According to hybrid DFT (HSE06), Bi substituting for Se in Sr3Sc2Cu2O5Se2 (I4/mmm) (1 in 4) has a computed widest gap in the density of states around E_F of 1.816 eV and a computed electronic gap between occupied and empty levels of 0.000 eV. Experimentally, undoped Sr3Sc2Cu2O5Se2 (I4/mmm) has a band gap of 2.9 eV.
According to hybrid DFT (HSE06), Pb3Zn2S5 (C2/m) has a computed widest gap in the density of states around E_F of 1.303 eV and a computed electronic gap between occupied and empty levels of 1.303 eV.
According to hybrid DFT (HSE06), a sheet of ScPS4 has a computed widest gap in the density of states around E_F of 3.030 eV and a computed electronic gap between occupied and empty levels of 3.030 eV.
At the DFT (PBEsol) level, a neutral aluminum interstitial (Al_i) in In2GaAlP4 (Pc) (32-atom simulation cell) shows a computed widest gap in the density of states around E_F of 0.552 eV and a computed electronic gap between occupied and empty levels of 0.000 eV. Measurements on undoped Al0.25Ga0.25In0.5P (alloy, F-43m) find a band gap of 2.25 eV (disordered alloy, at direct-indirect crossover composition).
According to hybrid DFT (HSE06), Li35CoO36 (R-3m) has a computed widest gap in the density of states around E_F of 2.376 eV, a computed electronic gap between occupied and empty levels of 2.376 eV and a maximum local spin moment of 1.933 μB.
According to HSEsol, iridium on the cobalt site (IrCo) (site 1 of 2) in YCo3O6 (C2/m) (substitution level 1/9) has a computed widest gap in the density of states around E_F of 2.852 eV and a computed electronic gap between occupied and empty levels of 2.852 eV.
According to GW (G0W0@HSE06), a neutral tin interstitial (Sn_i) in ZnSnSi2O7 (C2/c) (44-atom simulation cell) has a computed widest gap in the density of states around E_F of 3.888 eV and a computed electronic gap between occupied and empty levels of 3.888 eV.
According to PBE0, neutral gallium on the aluminum site (GaAl) (site 3 of 3) in Ga5Al3AsSb7 (Pmm2) (32-atom simulation cell) has a computed widest gap in the density of states around E_F of 1.533 eV and a computed electronic gap between occupied and empty levels of 1.533 eV.
At the hybrid DFT (HSE06) level, RaPdO2 (Cmcm) shows a computed widest gap in the density of states around E_F of 2.350 eV and a computed electronic gap between occupied and empty levels of 2.350 eV.
At the hybrid DFT (HSE06) level, Zn substituting for Li (site 2 of 3) in Li5HF4 (R-3m) (1 in 20) shows a computed widest gap in the density of states around E_F of 3.076 eV, a computed electronic gap between occupied and empty levels of 1.313 eV, a net spin magnetisation per cell of 1 μB and a maximum local spin moment of 0.274 μB.
According to mBEEF, scandium aluminate perovskite (Pnma) has a computed widest gap in the density of states around E_F of 5.309 eV and a computed electronic gap between occupied and empty levels of 5.309 eV.
According to GW (G0W0@HSE06), Mg2SiO4 (Fd-3m) has a computed widest gap in the density of states around E_F of 8.470 eV and a computed electronic gap between occupied and empty levels of 8.470 eV. Experimentally, Mg2SiO4 (forsterite, Pnma) has a band gap of 7.8 eV.
At the M06-SX level, Ga4GeSiO10 (P-1) shows a computed widest gap in the density of states around E_F of 5.453 eV and a computed electronic gap between occupied and empty levels of 5.453 eV.
According to hybrid DFT (HSE06), chlorine on the sulfur site (ClS) (next to 3 Cr and 1 In) in A-site-ordered spinel CuInCr4S8 (substitution level 1/16) (remark: doubtful: the moment doesn't fit the electron count, so bands are partly filled on this k-mesh) has a computed widest gap in the density of states around E_F of 1.093 eV, a computed electronic gap between occupied and empty levels of 0.000 eV, a net spin magnetisation per cell of 24.75 μB and a maximum local spin moment of 3.284 μB.
At the hybrid DFT (HSE06) level, nickel(II) oxide (R-3m) shows a computed widest gap in the density of states around E_F of 4.633 eV, a computed electronic gap between occupied and empty levels of 4.633 eV and a maximum local spin moment of 1.688 μB. Experimentally, NiO (R-3m) has a band gap of 3.5 eV (4 K, optical reflectivity) and an ordered moment of 2 μB (rhombohedral, for Ni, neutron diffraction).
According to DSH, a neutral I interstitial in CsLiI2 (P4/nmm) (64-atom cell) has a computed widest gap in the density of states around E_F of 3.925 eV, a computed electronic gap between occupied and empty levels of 1.893 eV, a net spin magnetisation per cell of 1 μB and a maximum local spin moment of 0.493 μB.
According to MS1, the neutral hydrogen vacancy (VH) (site 1 of 2) in H3CuZnO3Cl (P21/m) (36-atom simulation cell) has a computed widest gap in the density of states around E_F of 1.095 eV and a computed electronic gap between occupied and empty levels of 0.543 eV.
At the r²SCAN0 level, ZrSnS2Se2 (C2/m) shows a computed widest gap in the density of states around E_F of 1.265 eV and a computed electronic gap between occupied and empty levels of 1.265 eV.
According to DFT (r2SCAN), cadmium on the silver site (CdAg) in chalcopyrite silver aluminum telluride (substitution level 1/8) has a computed widest gap in the density of states around E_F of 1.515 eV and a computed electronic gap between occupied and empty levels of 0.000 eV. Measurements on undoped AgAlTe2 (chalcopyrite, I-42d) find a band gap of 2.35 eV.
According to DFT (r2SCAN), bismuth on the tin site (BiSn) in Ca2SnTe3 (C2/m) (substitution level 1/5) has a computed widest gap in the density of states around E_F of 1.062 eV and a computed electronic gap between occupied and empty levels of 0.000 eV.
According to hybrid DFT (HSE06), tellurium on the selenium site (TeSe) in magnesium indium selenide (I-4) (substitution level 1/20) has a computed widest gap in the density of states around E_F of 2.164 eV and a computed electronic gap between occupied and empty levels of 2.164 eV.
At the r²SCAN0 level, Se substituting for Cl in CdSnSCl2 (Cmcm) (1 in 12) shows a computed widest gap in the density of states around E_F of 2.719 eV, a net spin magnetisation per cell of 1 μB and a maximum local spin moment of 0.251 μB. Experimentally, undoped CdSnSCl2 (orthorhombic) has a band gap of 2.87 eV.
At the RS-DDH level, the neutral cadmium vacancy (VCd) in MgCdS2 (P-4m2) (32-atom simulation cell) shows a computed widest gap in the density of states around E_F of 2.411 eV, a computed electronic gap between occupied and empty levels of 0.734 eV, a net spin magnetisation per cell of 2 μB and a maximum local spin moment of 0.333 μB.
According to hybrid DFT (HSE06), In4AsSb3 (I-42m) has a computed widest gap in the density of states around E_F of 0.207 eV and a computed electronic gap between occupied and empty levels of 0.207 eV.